DFT results

formula	space group	theory	result	expt.
CaAl2H2	P-3m1	r²SCAN	crystallographic density D$_{x}$ 2.08 g/cm3; decomposition energy ΔE$_{d}$ (compound minus competing phases) 107 meV/atom; density of states at the Fermi level 0.05 per eV per atom	-
ThPtSi	I4$_{1}$md	GGA-PBEsol	ρ(300 K) for 8 nm × 8 nm wire 95.3 uOhm cm	-
CuBe$_{2}$InTe$_{4}$	I$\bar{4}$	r²SCAN	crystallographic density D$_{x}$ 5.60 g/cm3; decomposition energy ΔE$_{d}$ (compound minus competing phases) 19 meV/atom; E$_{coh}$ per atom 3.27 eV atom⁻¹	-
TlAuS	Cmcm	vdW-DF-cx	net magnetization 0.00 μB per atom	-
NaScTi2O6	Pmc21	HSE	calculated E$_{gap}$ 4.51 eV	-
anatase titanium dioxide	-	vdW-DF3-opt2	crystallographic density D$_{x}$ 3.87 g/cm3	density 3.893 g/cm³ (anatase, 298 K, X-ray diffraction)
zinc phosphorus triselenide	P$\bar{3}$1c	derived from a calculation of effective masses (r2SCAN on HSE06+D3's structure, without spin-orbit coupling)	mean in-plane m$_{e}$* (r²SCAN) 0.16 m_e	-
WC-type ZrSe	-	r2SCAN+rVV10	calculated E$_{gap}$ 0.00 eV	-
BaPt$_{2}$B$_{2}$	Cmcm	r²SCAN	ΔH$_{f}$ -0.56 eV atom⁻¹	-
LiNb$_{2}$Se$_{4}$	Pnnm	r²SCAN	spread of SC gap Δ(k) over the FS, r2SCAN 75 %; coherence length ξ of the defect-free superconductor calculated with the r2SCAN functional 20 nm; clean-limit London penetration depth (r2SCAN) 120 nm; λ⟨ω²⟩ (r2SCAN) 256 meV²; r2SCAN logarithmically averaged phonon energy ħω_log 11.1 meV	-
KYHgTe$_{3}$	Cmcm	r2SCAN+rVV10	atomic volume 33.5 Å³ per atom	-
HfSeS	P3m1	rev-vdW-DF2	ΔH$_{f}$ -1.49 eV atom⁻¹	-
Ba$_{2}$PdH$_{4}$	I4/mmm	r²SCAN	crystallographic density D$_{x}$ 5.53 g/cm3; E$_{coh}$ per atom 3.03 eV atom⁻¹; density of states at the Fermi level 0.262 per eV per atom	-
zirconium dichloride	P6$_{3}$/mmc	DD-r2SCANH with spin-orbit coupling	difference between the lowest direct and fundamental band gaps (E$_{dir}$ − E$_{g}$) in DD-r2SCANH 0.59 eV	-
MgH2	Pa-3	HSE	calculated min. direct gap 4.33 eV	-
Y$_{3}$Rh$_{3}$Ga$_{8}$	Immm	r²SCAN	ΔH$_{f}$ -0.78 eV atom⁻¹	-
LaTh2B2C3	P2/m	r2SCAN+rVV10	transport spin polarization (negative if minority spins dominate) 0.0 %; square root of the Fermi-surface average of v_F² 3.20 10⁵ m/s; lowest Drude plasma frequency in any crystal direction 2.03 eV; resistivity × mean free path (ρλ) 19.6 10⁻¹⁶ Ω m²; (ρλ)_min (best transport axis) 15.7 10⁻¹⁶ Ω m²; resistivity–mean free path product along the least favorable axis 35.9 10⁻¹⁶ Ω m²	-
SrAsBr	P21/m	r2SCAN+rVV10	net magnetization 0.00 μB per atom	-
ThAu2Pb	Fm-3m	r²SCAN	crystallographic density D$_{x}$ 14.52 g/cm3; decomposition energy ΔE$_{d}$ (compound minus competing phases) 12 meV/atom; E$_{coh}$ per atom 4.49 eV atom⁻¹; density of states at the Fermi level 0.35 per eV per atom	-
rock-salt titanium carbide	-	PBEsol, at 300 K with vibrations	PBEsol volume at room temperature including vibrational effects 9.99 Å³ per atom	volume 10.13 Å³/atom (diffraction)
LaCoGe	P4/nmm	GGA-PBEsol	calculated E$_{gap}$ 0.00 eV	-
SrNi$_{2}$Ge	Cmcm	r2SCAN, from the optical spectrum	Drude plasma energy ħω_p 3.93 eV	-
KSnP	P3m1	DD-RSH-CAM with spin-orbit coupling	calculated smallest vertical gap relative to the band gap E$_{g}$, both from DD-RSH-CAM 0.04 eV	-
Bi2ZrMoO8	C2	HSE	atomic volume 13.4 Å³ per atom	-
LiMgIrZn	F-43m	r²SCAN	r2SCAN square-wire resistivity ρ (w = 8 nm, T = 300 K) 22.8 uOhm cm	-
Fe3CuN	Pm-3m	r²SCAN	ΔH$_{f}$ 0.00 eV atom⁻¹	-
LiBeSi	P6$_{3}$/mmc	r²SCAN	atomic volume 12.6 Å³ per atom	-
ordered Cd$_{0.5}$Zn$_{0.5}$SiAs$_{2}$	P222$_{1}$	r2SCAN+rVV10	calculated E$_{gap}$ 1.33 eV	-
InTi$_{4}$N$_{3}$	P$\bar{6}$m2	r²SCAN	atomic volume 11.8 Å³ per atom	-
SrMg5Sn3	P4/mmm	r²SCAN	ΔH$_{f}$ -0.32 eV atom⁻¹	-
LiIn$_{2}$SbSe$_{2}$	I$\bar{4}$m2	r2SCAN+rVV10	average electron effective mass 0.10 m_e	-
Ba$_{2}$Hg$_{2}$Zn	Immm	r2SCAN+rVV10, from the optical spectrum	Drude plasma energy ħω_p 3.65 eV	-